Within r²SCAN+U, cubic Cu1 Fe1 La2 O6 (No. 225) is found to have a largest atom-resolved magnetic moment of 3.69 Bohr magnetons, a saturation magnetic polarisation Js of 0.30 T and an energy change from FM to the most stable non-FM ordering of 153 meV per magnetic atom. Within r²SCAN+rVV10, NaCu2NbS4 (P-42m) (remark: without LO-TO splitting) is found to have a top zone-centre optical mode of 450 1/cm. Within vdW-DF-cx, rhombohedral Al1 Au1 S2 (No. 166) is found to have a calculated band gap of 1.58 eV. rhombohedral Rh1 Sc2 Zn3 (No. 166) was studied in r2SCAN, where its enthalpy of formation equals -0.56 eV atom⁻¹. Within r2SCAN, PbVS2 (P63/mmc) is found to have a mean atomic volume of 20.7 Å3/atom. tetragonal Ba1 Br2 Cl4 (No. 139) was studied in r2SCAN, where its magnetic moment equals 0.00 Bohr magnetons per atom. Measurements on Te1 Zn1 (F-43m) find a highest zone-centre phonon of 176.8 cm⁻¹ (inelastic neutron scattering at room temperature). Te1 Zn1 was studied in r²SCAN+rVV10 (remark: without LO-TO splitting), where its top zone-centre optical mode equals 181 1/cm. Within PBEsol, Li2RhGa (F-43m) is found to have a resistivity of a square wire of width 8 nm at 300 K of 21.7 μΩ·cm.